TiPd2O6 [P-31m], on the lattice of ZrPd2O6 by DFT-PBEsol => elastic constant C33 184.4 GPa, elastic constant C44 108.9 GPa, Poisson's ratio (Hill average) 0.248, longitudinal speed of sound in a polycrystal 6.797 km/s, transverse speed of sound in a polycrystal 3.934 km/s, elastic Debye temperature 580.2 K
YPtAlGe [Cmcm], same cell size and shape as LaPtAlGe by DFT-PBEsol => mean distance to the nearest neighbour 2.667 Å, mean distance from the Y site to its 14 nearest neighbours 3.312 Å
BaNdMn2O5 [P4/mmm] by DFT-PBEsol => density of states within about 0.2 eV of the Fermi level 0.677 states/eV per atom, spin polarisation near the Fermi level 60.26 %, largest spin moment on one atom 3.479 μB
MgYAu2 [Amm2] by WC (remark: doubtful: it relaxed to a cell whose proportions differ from the given one's by over 8%) => shear modulus (Hill average) 29.60 GPa, Young's modulus (Hill average) 80.31 GPa, Poisson's ratio (Hill average) 0.357, longitudinal speed of sound in a polycrystal 3.633 km/s, transverse speed of sound in a polycrystal 1.715 km/s, elastic Debye temperature 208.5 K
PbSnO3 [R-3] by DFT (LDA) (remark: doubtful: it includes the strain energy of another functional's geometry) => energy relative to the Fd-3m structure -122.9 meV/atom
Cu2ZnTiS4 [Pmn2_1] by DFT-r2SCAN => calculated band gap 1.07 eV
Ag6GeSO8 [I4_1/amd] by DFT-r2SCAN => volume 13.9 Å³/atom; vs measured: volume 14.42 Å³/atom (diffraction)
NbV3O10 [P1], at 6 GPa by DFT-r2SCAN => lattice constant a 5.283 Å, lattice constant b 5.266 Å, lattice constant c 6.215 Å, density 4.070 g/cm³, mean distance to the nearest neighbour 1.720 Å, shortest distance from V to its first shell of neighbours 1.602 Å
Ti2Rh2GaAl [P-6m2] by MACE-MPA-0 (machine-learned potential) => energy of formation -0.75 eV/atom
Cu4InGaAl2S8 [Amm2] by DFT-r2SCAN => onset of strong absorption (10 per μm) 2.779 eV, reflectance at 589 nm 23.54 %, refractive index at 589 nm 2.868, extinction coefficient at 589 nm 0.208, refractive index at 193 nm 2.365, extinction coefficient at 193 nm 1.529
RbIBr2 [R-3m] by MS1 (remark: doubtful) => hole mass (harmonic mean over directions) 2.386 m_e
HfPdRuGa [F-43m], same cell size and shape as HfPdNiGa by optB88-vdW => density of states within about 0.2 eV of the Fermi level 0.636 states/eV per atom, mean Fermi velocity 4.177 10⁵ m/s
Ti5Cd2 [C2/m], same cell size and shape as Ti5In2 by DFT-r2SCAN => density of states within about 0.2 eV of the Fermi level 1.251 states/eV per atom
BaLuFe2O5 [P4/mmm] by HLE17 => net moment 0.98 μB/atom
PbHg2ZnTe4 [P-4m2] by r2SCAN+rVV10+SOC (remark: doubtful: the gap is so narrow that the bands may be inverted) => hole mass (harmonic mean over directions) 0.661 m_e
Mn12Sn5 [R32], same cell size and shape as Mn12Ge5 by BEEF-vdW => calculated band gap 0.00 eV
Ag2HfSO6 [Fm-3m], at 2.5 GPa by DFT-r2SCAN (remark: doubtful) => hole mass (harmonic mean over directions) 3.508 m_e
RbLaSe2 [R-3m], same cell size and shape as RbLaS2 by WC => mean electron mass 0.53 m_e
Sr2Mg2SiGa [P21/m] by DFT-r2SCAN => mean distance from the Ga site to its 4 nearest neighbours 2.867 Å
cubic K2SnCl6 by DFT-PBEsol => energy of formation -1.51 eV/atom; vs measured: formation enthalpy -362.9 kcal/mol (single crystal)
K2MgCl2I2 [I4/mmm], under 2 GPa pressure by QSGW => onset of strong absorption (10 per μm) 8.188 eV, reflectance at 589 nm 6.703 %, refractive index at 589 nm 1.699, extinction coefficient at 589 nm 0.000, refractive index at 193 nm 1.942, extinction coefficient at 193 nm 0.000
Sn3PtS7Te [R3m], +2% axial strain in the [0001] direction by vdW-DF-C09 (remark: doubtful) => mean electron mass 0.72 m_e
Ta2VFe3 [R-3m], +4.5% biaxial strain in the (0001) plane, other dimensions held by PBEsol+DMFT => largest lasting moment of a d shell in the paramagnet 0.513 μB, largest instantaneous moment of a d shell 1.883 μB, mass enhancement of the quasiparticles 1.437
MnFeSe2 [P-4m2] by rev-vdW-DF2 => density of states within about 0.2 eV of the Fermi level 0.873 states/eV per atom, mean Fermi velocity 2.357 10⁵ m/s, spin polarisation near the Fermi level 6.95 %, largest spin moment on one atom 1.649 μB, magnetocrystalline anisotropy (positive for an easy axis) 0.163 meV/atom, magnetocrystalline anisotropy per volume (positive for an easy axis) 1.444 MJ/m³